Computed values

According to DFT-r2SCAN, hexagonal manganese bismuth telluride (Mn2BiTe) (space group P-6m2) has a density of 7.55 g/cm³, an energy above competing phases of 99 meV/atom, a cohesive energy of 2.98 eV/atom and a states at Fermi level of 0.26 per eV per atom.

At the DFT-r2SCAN level, the (10-10) surface plane of hexagonal BaSn3 intermetallic (space group P63/mmc) (remark: on (10−10), N next to Ba, H to Ba and Sn) shows a barrier to splitting gaseous NH3 in r2SCAN of 1.16 eV, a barrier to splitting adsorbed NH3 in r2SCAN of 1.71 eV, a transition-state energy for splitting NH3 in r2SCAN of 1.16 eV and an energy of NH3's fragments side by side in r2SCAN of 0.69 eV.

At the DFT-r2SCAN level, tetragonal yttrium manganese germanide (YMn2Ge2) (space group I4/mmm) shows a mean energy of a set of vacancies of 1.27 eV.

According to DFT-HSE06, orthorhombic bismuth rhodium oxide (BiRhO3) (space group Pnma) has a computed least direct gap of 2.02 eV, a computed band gap with spin-orbit coupling of 1.71 eV and a density of 9.97 g/cm³. In experiments on it, the band gap is 1.3 eV (powder, diffuse reflectance).

According to DFT-r2SCAN, orthorhombic scandium tantalum tungsten carbide (ScTaW2C4) (space group Pmmn) has a density of 12.25 g/cm³, an energy above competing phases of 20 meV/atom, a cohesive energy of 7.78 eV/atom and a states at Fermi level of 0.09 per eV per atom.

According to DFT-r2SCAN, trigonal strontium bismuth iron oxide (Sr2Bi3FeO12) (space group P-31m) has a net moment of 0.00 μB per atom.

According to DFT-r2SCAN, tetragonal Sc3AsS3 (space group P41) has a shear modulus of 47 GPa and a Young's modulus of 113 GPa.

According to DFT-HSE06, tetragonal lutetium protactinium oxide (LuPaO4) (space group P4/mmm) has a net moment of 0.00 μB per atom.

At the DFT-r2SCAN level, monoclinic potassium lead zinc oxide (K2PbZnO4) (space group Pc) shows a shear modulus of 22 GPa and a Young's modulus of 57 GPa.

According to r2SCAN+rVV10, against HSE06's band edges, interstitial H in CaMgSnTe3 (space group P3m1) has a defect's donor level, below the conduction-band bottom of 1.01 eV, a defect's acceptor level, above the valence-band top of 0.17 eV, a defect's deepest level, from the nearer band edge of 0.17 eV and a formation energy of interstitial H⁺ at the valence-band top of 1.72 eV.

According to DFT-r2SCAN, orthorhombic TaYLa2O5Se2 (space group Cmcm) has an energy of formation of -3.25 eV per atom.

According to DFT-HSE06, tetragonal tantalum pentoxide (space group I4/mmm) has a computed least direct gap of 3.09 eV. When Ta2O5 (Amm2) is measured, the band gap is 4.0 eV (powder, diffuse reflectance).

At the DFT (LDA) level, the (001) surface plane of monoclinic Au5Zn intermetallic (space group C2/m) shows a work function of 5.63 eV.

According to the study of adsorption in HSE06+D4 (starting from r2SCAN's structures), the (010) surface plane of monoclinic strontium nickel oxide (Sr4Ni3O10) (space group P21/c) has an adsorption energy of H by HSE06+D4 of -3.11 eV.

According to DFT-r2SCAN, trigonal thorium ruthenium phosphide (ThRu2P2) (space group P3221) has a net moment of 0.00 μB per atom.

According to DFT-r2SCAN, monoclinic Nb2Ni5Cu intermetallic (space group Pm) has a volume of 12.2 Å³ per atom.

According to DFT-HSE06, LiPN2 (space group I-42d) has a computed least direct gap of 6.05 eV.

According to r2SCAN+rVV10, the (21-30) surface plane of hexagonal tricopper antimonide (space group P63/mmc) has a surface energy of 0.96 J/m².

According to DFT-r2SCAN, the (110) surface plane of m-Ni4B3 (no spin) has a surface energy of 2.21 J/m².

According to DFT-r2SCAN, ZrCu2Si2 (space group I4/mmm) (elements: metals) has an energy of the cheapest swap of two unlike atoms of 1.52 eV.

At the r2SCAN+rVV10 level, monoclinic Ge31MoTe8Se24 (space group Cm) shows a bulk modulus of 39 GPa.

At the DFT-r2SCAN level, trigonal scandium aluminum oxide (Sc4Al2O9) (space group P-3c1) shows an energy of formation of -3.61 eV per atom.

According to DFT-r2SCAN, tetragonal Sc3HfCu8 intermetallic (space group P4/mmm) has a bulk modulus of 121 GPa.

According to DFT-r2SCAN, orthorhombic Ag2GeS3 (space group Cmc21) has a computed least direct gap of 1.14 eV and a computed band gap with spin-orbit coupling of 0.92 eV. Experimentally, Ag2GeS3 (Cmc21) has a smallest direct gap of 2.13 eV (powder, UV-vis diffuse reflectance) and an optical gap of 2.04 eV (extrapolated as for an indirect gap, at an unstated temperature, by diffuse reflectance, on a polycrystalline sample).